First-principles data

With r2SCAN, we obtain for MnGe2 (Pmmm) a net magnetic moment μ of 0.00 μ_B/atom. With r2SCAN, we obtain for titanium iridium oxide (TiIrO4) (No. 7) a volume of 10.6 Å³ per atom. With HSE06, we obtain for Mg3Fe9O15N (No. 160) a volume of 10.6 Å³ per atom. With r2SCAN, we obtain for Co2ZrAl (Fm-3m) a net magnetic moment μ of 0.00 μ_B/atom. Experiment gives Co2ZrAl (Fm-3m) a saturation moment per atom of 0.15 μB (L2_1). With r2SCAN, we obtain for intermetallic Pd2Au3 (No. 123) a mass per unit volume of 16.12 g/cm³, an energy above the convex hull of competing phases of 31 meV per atom, a crystal binding energy relative to isolated atoms of 3.77 eV per atom and a D(E_F) of 0.38 per eV per atom. Calculations on Cm6NiSbAs (No. 174) with r2SCAN yield a largest local moment of 7.23 μ_B, a magnetisation μ_0M of 2.27 T, an abs(P(E_F)) of 22 % and an energy by which FM order is favored over the best competing order of 23 meV per magnetic atom. With r2SCAN+rVV10, we obtain for indium phosphide (In3P2) (No. 6) a volume of 25.8 Å³ per atom. With r2SCAN, we obtain for Hf2Ti2VMn6Si (P-3m1) a rigidity modulus of 84 GPa and an E-modulus of 179 GPa. Calculations on manganese aluminum zirconium oxide (MnAlZrO5) (No. 14) with r2SCAN+U yield a formation enthalpy of -3.03 eV per atom. Calculations on Ca2Y2MnFeZr2O12 (No. 9) with r2SCAN yield a largest local moment of 3.80 μ_B, a magnetisation μ_0M of 0.00 T and an energy by which FM order is favored over the best competing order of -89 meV per magnetic atom. Calculations on AgGaNb2S5 (P31m) with r2SCAN+rVV10 yield a net magnetic moment μ of 0.00 μ_B/atom. Calculations on rubidium neodymium niobium oxide (RbNdNb2O6) (No. 1) (without spin polarization) with r2SCAN yield a mass per unit volume of 5.44 g/cm³ and a D(E_F) of 0.097 per eV per atom. With r2SCAN+U, we obtain for nickel indium oxide (NiInO3) (No. 9) a theoretical energy band gap of 0.00 eV. Calculations on YBiCoO4(O2) (No. 2) with r2SCAN+U+rVV10 yield a net magnetic moment μ of 0.06 μ_B/atom. With r2SCAN, we obtain for molybdenum boride (Mo7B2) (No. 65) a volume of 13.3 Å³ per atom. Calculations on intermetallic Fe3Au (No. 221) with PBEsol+DMFT at 600 K with a fixed double counting yield a magnetic-ion character at the poorer band edge in DMFT, set to 0 if gapless or if a wide band determines the gap of 0.00 % and a site-averaged persistent magnetic moment μ_Fe in DMFT of 2.29 μ_B. With HSE06, we obtain for MgNb2O6 (magnesium niobate) (No. 143) a theoretical energy band gap of 4.57 eV. Measurements on MgNb2O6 (Pbcn) find an optical gap of 4.2 eV (single crystal, 15 K, optical absorption edge). With HSE06, with r2SCAN's spin-orbit correction, we obtain for Cu3In2Ga3P2S6 (No. 121) a theoretical bandgap of the PV cell absorber of 1.75 eV. Calculations on InAlTe3 (Cc) with r2SCAN+rVV10 yield a bulk modulus B of 25 GPa. With r2SCAN, we obtain for Zn3(BO3)2 (R-3c) a mass per unit volume of 4.13 g/cm³, an energy above the convex hull of competing phases of 104 meV per atom and a crystal binding energy relative to isolated atoms of 5.08 eV per atom. Calculations on intermetallic Ni5Zn(0001) surface (No. 189) with r2SCAN yield a specific surface energy of 1.87 J/m2. With r2SCAN+rVV10, we obtain for CrNb4Se8 (P63/mmc) a net magnetic moment μ of 0.00 μ_B/atom. Calculations on RuPoBr6 (No. 2) with r2SCAN+rVV10 yield a theoretical minimum direct energy gap of 0.41 eV. With r2SCAN, we obtain for zirconium oxide (Zr3O2) (No. 8) a formation enthalpy of -2.34 eV per atom. Calculations on SrMgPF (No. 63) with r2SCAN yield a net magnetic moment μ of 0.00 μ_B/atom. With r2SCAN, we obtain for Ti9Sn2Si2C6 (P-3m1) a bulk modulus B of 163 GPa. With r2SCAN, we obtain for Sc2TaNiOs4B2 (No. 127) a theoretical energy band gap of 0.00 eV. With r2SCAN+U, we obtain for V2SiO4(311) surface (No. 227) (remark: may be polar) a specific surface energy of 1.92 J/m2. With HSE06, we obtain for CdFe2Te4 (I-4) a theoretical energy band gap of 1.26 eV. Calculations on Pd5Ag2Si3 (Cmc21) (no spin) with r2SCAN yield a volume of 15.2 Å³ per atom. Calculations on cesium cadmium vanadium sulfide (Cs3Cd2VS6) (No. 15) with r2SCAN+rVV10 yield a formation enthalpy of -1.14 eV per atom. Calculations on MgAl2Se4 (Pnma) with HSE06 yield a theoretical minimum direct energy gap of 3.13 eV.